ThOS (thorium oxysulfide) (space group P4/nmm, No. 129); BEEF-vdW; mean atomic volume 18 Å3/atom; vs expt.: volume = 17.62 Å³/atom (100 K, diffraction)